Q: What does PBE+D3(BJ) give for TaNbO3Se (space group #157)?
A: The E_form is -1.81 eV atom⁻¹.

Task: estimate the r²SCAN result for NaLaHf2O6 (space group #44) (remark: doubtful).
Answer: E_form -3.62 eV atom⁻¹

Task: estimate the PBEsol result for Ca3Ag3AsP2 (space group #174).
Answer: Γ-point frequency of the computational cell's topmost phonon branch 260.0 cm^-1 and ΔH_mix relative to CaAgAs (P-62m) and CaAgP (P-62m) 3.667 meV/atom

Q: What does WC give for the (11-20) surface of BaZrS3 (space group P3m1) (8.9 Å film)?
A: The E_vac − E_CBM is 2.76 eV.

Q: What does rev-vdW-DF2 give for a sheet of Nb2CS2 (space group R-3m) (2 layers)?
A: The cleaving energy is 0.41 J/m2.

Task: estimate the PBEsol result for Cd substituting for In (site 4 of 4) in a sheet of In4Se3S (6.25% Cd).
Answer: M_tot per cell 1 μB and max. atomic spin moment ms 0.078 μB

Task: estimate the optB88-vdW result for the (100) surface of MnP-type ZrTe (space group Pnma) (11.1 Å film).
Answer: D(E) averaged from about 0.2 eV below to about 0.2 eV above EF 0.808 states/eV per atom

Q: What does revPBE+D3(BJ) give for a neutral H interstitial in Sn2GeSi3N8 (space group Pm) (28-atom cell)?
A: The calculated largest eigenvalue gap in the neighborhood of the Fermi level is 0.732 eV and the calculated gap between the highest occupied and lowest unoccupied levels is 0.064 eV.

Task: estimate the PBEsol result for a LuAl3(0001) slab (space group #194) (6.9 Å thick) (remark: doubtful).
Answer: D(E) averaged from about 0.2 eV below to about 0.2 eV above EF 0.556 states/eV per atom

Q: What does PBE give for the (010) surface of ZrTa3C4 (space group P21/m) (4.8 Å film)?
A: The surface energy per unit area is 3.43 J/m2.

Q: What does PBEsol give for the B_C defect (site 3 of 5) in TaSi4C5 (space group #156) (1/20 substitution)?
A: The D(E) averaged from about 0.4 eV below to about 0.4 eV above EF is 0.189 states/eV per atom.

Task: estimate the r2SCAN+D4 result for a sheet of 4H-CdI2 (1L).
Answer: ionization potential 6.64 eV

In the lab, unstrained AlN (adamantine, P63mc) shows a band gap of 6.2 eV (300 K).
Task: estimate the revTPSS result for AlN (+1% biaxial strain in the (0001) plane).
Answer: calculated largest eigenvalue gap in the neighborhood of the Fermi level 3.980 eV and calculated gap between the highest occupied and lowest unoccupied levels 3.980 eV

Q: What does r2SCAN+D3(BJ) give for the (100) surface of alpha-CuV2O6 (space group P-1) (10.0 Å film) (remark: doubtful)?
A: The max. atomic spin moment ms is 0.633 μB.

Q: What does SevenNet-l3i5 (machine-learned potential) give for an Au3CuSn4(100) slab (space group #12) (16.1 Å thick)?
A: The surface energy per unit area is 0.57 J/m2.

Task: estimate the PBE result for the V_N^{0} defect (site 2 of 3) in TiMo3CN3 (space group #156) (32-atom supercell, referenced to the pure elements) (remark: doubtful: it includes the strain energy of another functional's geometry).
Answer: defect formation enthalpy ΔHf 2.86 eV

Q: What does r²SCAN give for LaAlTa2O8 (space group #8)?
A: The electron effective mass m* is 1.04 m_0.

In the lab, bulk ZrO2 (phase not stated) shows a band gap of 5.6 eV (nominal reported gap).
Q: What does HSE06@PBE give for an anatase-type ZrO2(110) slab (space group #141) (8.5 Å thick)?
A: The calculated band gap is 5.61 eV.

Q: What does PBEsol give for Cu2SnBi (space group #187)?
A: The D(E) averaged from about 0.2 eV below to about 0.2 eV above EF is 0.403 states/eV per atom, the Voigt–Reuss–Hill shear modulus is 34.25 GPa, the E_Hill is 90.85 GPa, the elastic stiffness coefficient c11 is 125.1 GPa, the elastic stiffness coefficient c12 is 75.21 GPa and the elastic stiffness coefficient c13 is 59.82 GPa.

Q: What does LDA give for the V_Zn^{0} defect in CdZnO2 (space group #25) (biaxially strained by +1% in the (100) plane (ordered-cell indices), supercell of 32 atoms) (remark: doubtful: the moment doesn't fit the electron count, so bands are partly filled on this k-mesh)?
A: The calculated largest eigenvalue gap in the neighborhood of the Fermi level is 0.258 eV and the calculated gap between the highest occupied and lowest unoccupied levels is 0.000 eV.

In the lab, SnSe (orthorhombic (GeS-type, Pnma)) shows an electron affinity of 4.03 eV ((100) face, photoemission plus optical absorption).
Task: estimate the PBE result for a sheet of alpha-SnSe (space group Pnma) (1 layer).
Answer: E_vac − E_CBM 3.34 eV

Q: What does PBEsol give for a V3B4(100) slab (space group #71) (4.4 Å thick)?
A: The mean nearest-neighbour (NN) spacing is 1.927 Å, the distance between the top and bottom atomic planes of the slab is 2.958 Å and the separation of the closest pair of atoms is 1.707 Å.

In experiments on Zn3InGaO6 (amorphous), the optical gap is 2.95 eV (298 K, nominal target composition, film Zn content differs, Tauc plot).
Q: What does vdW-DF-C09 give for a neutral O vacancy (site 5 of 6) in Zn3InGaO6 (space group R3m) (33-atom cell)?
A: The calculated largest eigenvalue gap in the neighborhood of the Fermi level is 0.600 eV and the calculated gap between the highest occupied and lowest unoccupied levels is 0.600 eV.

Q: What does RPBE give for a SrZn2Ag(110) slab (space group #123) (4.9 Å thick) (remark: doubtful: it includes the strain energy of another functional's geometry)?
A: The surface energy per unit area is 0.15 J/m2.

Q: What does PBE give for Be2Zn6S6TeSe (space group #6)?
A: The electron effective mass m* is 0.19 m_0.

Task: estimate the r²SCAN result for a Ti2N2O(010) slab (space group #9) (7.7 Å thick).
Answer: mean nearest-neighbour (NN) spacing 1.878 Å, distance between the top and bottom atomic planes of the slab 6.738 Å and separation of the closest pair of atoms 1.808 Å

Task: estimate the vdW-DF-C09 result for LaYO3 (space group #11).
Answer: cell volume per atom 14.7 A^3/atom

Task: estimate the LDA result for the Zn_Al defect in Ga3AlP2As2 (space group #1) (1/4 substitution) (remark: doubtful: it includes the strain energy of another functional's geometry).
Answer: ΔE_sub 1.21 eV

Task: estimate the LDA result for LiAg2In2 (space group R-3m) (remark: doubtful: it includes the strain energy of another functional's geometry).
Answer: E_form -0.15 eV atom⁻¹

Q: What does PET-OMAD-S (machine-learned potential) give for the Zn_Ga defect (site 2 of 3) in Ga3Al4As7 (space group #8) (1/9 substitution)?
A: The ΔE_sub is 0.63 eV.

Task: estimate the PBEsol result for a VGaSb(0001) slab (space group #151) (9.3 Å thick).
Answer: mean nearest-neighbour (NN) spacing 2.649 Å, distance between the top and bottom atomic planes of the slab 7.589 Å and separation of the closest pair of atoms 2.547 Å

Task: estimate the PBEsol result for a (001) film of Pb (thickness ~7 Å, Ge replacing the outermost Pb atoms).
Answer: mean nearest-neighbour (NN) spacing 2.959 Å, thickness t measured between outermost atomic centres 3.268 Å and distance from a substituted site to the nearest host atom in the film 2.959 Å